DFT results

CsY2TlSe4 (space group P-6m2), -0.5% uniaxial strain along [0001]; HSE06+BSE; refractive index at λ = 589 nm from the Bethe–Salpeter equation: 2.815
HfO₂ (space group P4₂/nmc, No. 137); HSE06+BSE; refractive index at λ = 589 nm from the Bethe–Salpeter equation: 2.304 [expt.: HfO2 (phase not stated): refractive index = 2.122 (at 589 nm)]
wurtzite GaN (space group P6₃mc, No. 186), +2.4% axial strain in the [11̄00] direction; HSE06+BSE; refractive index at λ = 589 nm from the Bethe–Salpeter equation: 2.481 [expt.: unstrained GaN (wurtzite, P63mc): refractive index = 2.4 (at 555 nm, 300 K)]
CaMg2H6 (space group P4/mmm), on the lattice of SrMg2H6; HSE06+BSE; refractive index at λ = 589 nm from the Bethe–Salpeter equation: 2.112
β-N₄Si₃, +2% axial strain in the [0001] direction; HSE06+BSE; refractive index at λ = 589 nm from the Bethe–Salpeter equation: 2.097 [expt.: unstrained N4Si3 (β, P63/m): refractive index = 2.02 (single crystal, at 589 nm, in the basal plane, immersion)]
Mg₃SSe₂ (space group Immm, No. 71); G0W0+BSE; refractive index at λ = 589 nm from the Bethe–Salpeter equation: 2.532
BiGaO₃ (space group R3c, No. 161), in the unit cell of BiAlO₃; HSE06+BSE; refractive index at λ = 589 nm from the Bethe–Salpeter equation: 2.622
AlGeO₃ (space group P3̄1m, No. 162); G0W0+BSE; refractive index at λ = 589 nm from the Bethe–Salpeter equation: 1.819
BrMg₂N (space group R3̄m, No. 166); HSE06+BSE; refractive index at λ = 589 nm from the Bethe–Salpeter equation: 2.398
Ca₂O₄Si (space group Pbam, No. 55); HSE06+BSE; refractive index at λ = 589 nm from the Bethe–Salpeter equation: 1.898 [expt.: Ca2O4Si (β (larnite), P21/c): refractive index = 1.715 (at 589 nm)]
Ca5B3O9F (space group Cm), +0.75% uniaxial strain along [010]; HSE06+BSE; refractive index at λ = 589 nm from the Bethe–Salpeter equation: 1.751
LuO₃Y (space group Pnma, No. 62), +4.5% equibiaxial strain in (001); HSE06+BSE; refractive index at λ = 589 nm from the Bethe–Salpeter equation: 2.090
Be₄CN₈Si₃ (space group C2, No. 5), -2.4% axial strain in the [001] direction; HSE06+BSE; refractive index at λ = 589 nm from the Bethe–Salpeter equation: 2.175
Al₂KRbSe₄ (space group Pm, No. 6); G0W0+BSE; refractive index at λ = 589 nm from the Bethe–Salpeter equation: 1.989
Be₃S₅SeZn₃ (space group P3m1, No. 156), +2% equibiaxial strain in (0001); HSE06+BSE; refractive index at λ = 589 nm from the Bethe–Salpeter equation: 2.509
AlH₅Na₂ (space group P4/mmm, No. 123); G0W0+BSE; refractive index at λ = 589 nm from the Bethe–Salpeter equation: 1.766
LiNaRb₂Se₂ (space group P4̄m2, No. 115), in the unit cell of Rb₂NaLiS₂; G0W0+BSE; refractive index at λ = 589 nm from the Bethe–Salpeter equation: 2.081
Hf₂La₂O₇ (space group C2/m, No. 12); HSE06+BSE; refractive index at λ = 589 nm from the Bethe–Salpeter equation: 1.956
HP1-S₂Si, at p = 8 GPa; HSE06+BSE; refractive index at λ = 589 nm from the Bethe–Salpeter equation: 2.596
HfO₆Sn₂ (space group Cm, No. 8); HSE06+BSE; refractive index at λ = 589 nm from the Bethe–Salpeter equation: 2.013
post-perovskite MgO₃Si, shear strain of +3.38% between the [010] and [100] directions; HSE06+BSE; refractive index at λ = 589 nm from the Bethe–Salpeter equation: 1.850 [expt.: unstrained MgO3Si (enstatite): refractive index = 1.65 (approximate average index)]
wurtzite BN; HSE06+BSE; refractive index at λ = 589 nm from the Bethe–Salpeter equation: 2.120 [expt.: BN (cubic, F-43m): refractive index = 2.12]
TaNO (space group I41md); HSE06+BSE; refractive index at λ = 589 nm from the Bethe–Salpeter equation: 2.815
Ga₃O₆Sc (space group R3̄, No. 148); HSE06+BSE; refractive index at λ = 589 nm from the Bethe–Salpeter equation: 2.133
O₃Y₂ (space group P6₃/mmc, No. 194); HSE06+BSE; refractive index at λ = 589 nm from the Bethe–Salpeter equation: 2.058 [expt.: O3Y2 (Ia-3): refractive index = 1.89 (polycrystal, at 1060 nm)]
ScInAl2O6 (space group P-3m1); HSE06+BSE; refractive index at λ = 589 nm from the Bethe–Salpeter equation: 1.965
InRb₂S₄Sc (space group P3̄m1, No. 164); HSE06+BSE; refractive index at λ = 589 nm from the Bethe–Salpeter equation: 2.551
AlN (space group R3m, No. 160), +0.8% axial strain in the [0001] direction; HSE06+BSE; refractive index at λ = 589 nm from the Bethe–Salpeter equation: 2.173 [expt.: unstrained AlN (P63mc): refractive index = 2.15 (infrared)]
CsI₄K₂Na (space group P2/m, No. 10); HSE06+BSE; refractive index at λ = 589 nm from the Bethe–Salpeter equation: 1.970
Ca4S3Se (space group Pm-3m); HSE06+BSE; refractive index at λ = 589 nm from the Bethe–Salpeter equation: 2.486
Ca₅O₆Sr (space group C2/m, No. 12), -1% equibiaxial strain in (001); G0W0+BSE; refractive index at λ = 589 nm from the Bethe–Salpeter equation: 1.938
AlB₃N₄ (space group Pm, No. 6); HSE06+BSE; refractive index at λ = 589 nm from the Bethe–Salpeter equation: 2.335